## TaNbN2 [P-3m1], +0.75% biaxial strain in the (11-20) plane
PET-OMat-S (machine-learned potential) results
atomic volume: 11.1 Å³ per atom

## Al2CuIr2MnZr2 [P-4m2]
DFT (r2SCAN) results
atomic volume: 15.2 Å³ per atom

## CO2-III [Cmce], at 8 GPa
rev-vdW-DF2 results
atomic volume: 10.6 Å³ per atom
experiment: CO2 (Pa-3) at ambient pressure: volume = 14.82 Å³/atom (150 K, diffraction)

## PbCaTe2 [P4/mmm]
SG4 results
atomic volume: 32.3 Å³ per atom

## PdTl2S2 [Cmc2_1]
DFT (r2SCAN) results
atomic volume: 24.8 Å³ per atom

## SeOH2 [Pca2_1], under 6 GPa
HSE06+D3 results
atomic volume: 10.0 Å³ per atom

## YLuCl2Br4 [C2], +0.75% biaxial strain in the (001) plane
PET-MAD-S 1.6+D3(BJ) (machine-learned potential) results
atomic volume: 33.4 Å³ per atom

## IrPdSi2 [Pmc21]
LAK results
atomic volume: 14.9 Å³ per atom

## ScS2 [P2_1/c]
DFT-PBEsol results
atomic volume: 16.8 Å³ per atom

## NiScNS [P4/mmm]
mBEEF results
atomic volume: 13.1 Å³ per atom

## Al4Cu3Co [P4/mmm]
DFT-PBEsol results
atomic volume: 12.5 Å³ per atom

## CS14 [R-3m], at 0.5 GPa
rVV10 results
atomic volume: 24.6 Å³ per atom
experiment: CS14 (R-3m) at ambient pressure: volume = 25.30 Å³/atom (diffraction)

## MnNiSn4 [P4/mmm]
PET-OMat-S (machine-learned potential) results
remark: not the ground state
atomic volume: 21.5 Å³ per atom

## In2Hf2C [R-3m], biaxially strained by -1.5% in the (0001) plane
hybrid DFT (HSE06) results
atomic volume: 19.0 Å³ per atom

## W2B3 [Imm2]
DFT-PBEsol results
atomic volume: 9.6 Å³ per atom

## CaGe2O5 [P-1], biaxially strained by +2% in the (010) plane
hybrid DFT (HSE06) results
atomic volume: 11.8 Å³ per atom
experiment: unstrained CaGe2O5 (P-1): volume = 11.35 Å³/atom (diffraction)

## IrRuCo8 [P3m1]
SevenNet-0 (machine-learned potential) results
atomic volume: 11.8 Å³ per atom

## B5AlN4P2 [R3], biaxially strained by +1% in the (0001) plane
PET-MAD-S 1.6 (machine-learned potential) results
atomic volume: 9.1 Å³ per atom

## Ta5Ga6 [Cmmm]
PET-MAD-S 1.6 (machine-learned potential) results
atomic volume: 16.1 Å³ per atom

## NbTaO5 [P4/nmm]
hybrid DFT (HSE06) results
atomic volume: 14.1 Å³ per atom

## Rh2ScYbTe2 [P-4m2], biaxially strained by -0.5% in the (001) plane
DFT (r2SCAN) results
atomic volume: 21.4 Å³ per atom

## willemite-type Zn2GeO4, -2% [0001] uniaxial strain
DFT (r2SCAN) results
atomic volume: 13.2 Å³ per atom
experiment: unstrained Zn2GeO4 (R-3): volume = 13.41 Å³/atom (diffraction)

## BaSb4O6 [P4/mmm]
DFT (r2SCAN) results
atomic volume: 15.9 Å³ per atom

## RuNb11 [Immm], +3% [010] uniaxial strain
DFT (r2SCAN) results
atomic volume: 17.7 Å³ per atom